Q: What does MACE-MPA-0+D3(BJ) (machine-learned potential) give for ZrSiO4 (I41/amd)?
A: The ΔHf is -3.34 eV atom⁻¹.
Experiment gives it a formation enthalpy of -2033.4 kJ/mol (zircon).

Q: What does r2SCAN meta-GGA give for the (111) surface of cubic BaCl2 (Fm-3m, cubic) (4.2 Å film)?
A: The mean NN distance is 3.194 Å, the film thickness t from the outermost nuclear positions is 2.228 Å and the shortest interatomic distance d_min is 3.194 Å.

Task: estimate the GGA-PBEsol result for orthorhombic NaLi2N3O6 (Imm2, orthorhombic).
Answer: highest zone-center phonon frequency of the computed cell 1351 cm^-1

Q: What does GGA-PBE give for Se(Cl) in monoclinic H12CrN4Cl2I (C2/m, monoclinic) (1 in 4)?
A: The net spin magnetic moment per cell is 5 μ_B and the maximum atom-resolved spin moment is 2.783 μ_B.

Q: What does PBEsol+D3(BJ) give for Cl(Se) in beta-GaSe (P6_3/mmc, hexagonal) (under +2.4% of biaxial strain in the (0001) plane, 1 in 16) (remark: doubtful)?
A: The net spin magnetic moment per cell is 0.412 μ_B and the maximum atom-resolved spin moment is 0.031 μ_B.

Q: What does r2SCAN meta-GGA give for orthorhombic Cs2PdPt2Se4 (Fmmm, orthorhombic)?
A: The ΔHf is -0.86 eV atom⁻¹.

Task: estimate the PBE+D3(BJ) result for monoclinic In2GaSb2As (Cm, monoclinic) (remark: doubtful: it includes the strain energy of another functional's geometry).
Answer: ΔHf -0.12 eV atom⁻¹

Task: estimate the GGA-PBE result for a sheet of Sn2TeSe.
Answer: ionization potential (IP) 3.79 eV

Q: What does MACE-MPA-0 (machine-learned potential) give for Ge(Al) in rhombohedral In3BiAlSb3 (R3m, rhombohedral) (1 in 4)?
A: The ΔE_sub is 0.82 eV.

Task: estimate the PBE+rVV10L result for the (001) surface of face-centered cubic Tc (7.7 Å film).
Answer: calculated bandgap 0.00 eV
As measured, bulk Tc (P63/mmc) has a band gap of 0 eV (a metal, no gap).

Q: What does GGA-PBE give for the (10-10) surface of wurtzite SiC (5.4 Å film, hydrogen-capped)?
A: The conduction band minimum below the vacuum level is 1.63 eV.

Task: estimate the GGA-PBEsol result for the (010) surface of MnP-type PdSi (Pnma) (6.9 Å film).
Answer: density of states N(E) averaged over approximately EF ± 0.2 eV 0.407 states/eV per atom

Q: What does DFT-LDA give for the (100) surface of orthorhombic Si2CGe (Pmn2_1, orthorhombic) (5.1 Å film) (remark: doubtful: it includes the strain energy of another functional's geometry)?
A: The surface energy is 1.61 J/m².

Q: What does GGA-PBE give for Ge(In) in tetragonal InGaSb2 (P-4m2, tetragonal) (12.5% Ge)?
A: The calculated energy separation between the highest filled and lowest empty states is 0.000 eV.

Q: What does SevenNet-0 (machine-learned potential) give for rhombohedral GaScAl2O6 (R3, rhombohedral)?
A: The isotropic shear modulus μ (Hill approximation) is 94.60 GPa, the Young's modulus (Voigt–Reuss–Hill average) is 246.0 GPa, the single-crystal elastic constant C11 is 356.9 GPa, the single-crystal elastic constant C12 is 160.8 GPa, the single-crystal elastic constant C13 is 121.8 GPa and the single-crystal elastic constant C33 is 330.1 GPa.

Task: estimate the r2SCAN meta-GGA result for a neutral N vacancy in WC-type NbN (P-6m2) (54-atom cell).
Answer: density of states N(E) averaged over approximately EF ± 0.4 eV 0.150 states/eV per atom

Q: What does PET-MAD-S 1.6 (machine-learned potential) give for tetragonal SrCdSbF (P4/nmm, tetragonal)?
A: The isotropic shear modulus μ (Hill approximation) is 23.96 GPa, the Young's modulus (Voigt–Reuss–Hill average) is 61.60 GPa, the single-crystal elastic constant C11 is 102.1 GPa, the single-crystal elastic constant C12 is 22.92 GPa, the single-crystal elastic constant C13 is 33.93 GPa and the single-crystal elastic constant C33 is 56.58 GPa.

Q: What does r2SCAN meta-GGA give for Ga substituting for Sn in SnGe3 (Fmm2) (1 in 8)?
A: The unit-cell parameter a is 4.146 Å, the unit cell dimension b is 9.960 Å, the lattice parameter c is 10.40 Å, the avg. dopant–NN distance (4 neighbors) is 2.480 Å and the change in average atomic volume is -1.539 %.

Task: estimate the HSE06@PBE result for the (010) surface of Ga4P2AsSb (Cm) (4.0 Å film).
Answer: calculated bandgap 2.20 eV

Q: What does GGA-PBE give for the (100) surface of tetragonal HgIn2 (I4/mmm, tetragonal) (6.8 Å film) (remark: doubtful: it includes the strain energy of another functional's geometry)?
A: The surface energy is 0.54 J/m².

Task: estimate the r2SCAN meta-GGA result for triclinic NbW3S2Se6 (P1, triclinic) (remark: doubtful).
Answer: density of states N(E) averaged over approximately EF ± 0.4 eV 0.257 states/eV per atom

Task: estimate the vdW-DF2 result for In(Sn) in hexagonal SrLiSn (P6_3/mmc, hexagonal) (8.33% In).
Answer: density of states N(E) averaged over approximately EF ± 0.4 eV 0.357 states/eV per atom

Q: What does WC give for CsKAgBiBr6 (F-43m) (remark: doubtful: it includes the strain energy of another functional's geometry)?
A: The ΔHf is -1.19 eV atom⁻¹.

Task: estimate the GGA-PBE result for fluorite-type MgF2.
Answer: highest zone-center phonon frequency of the computed cell 464.4 cm^-1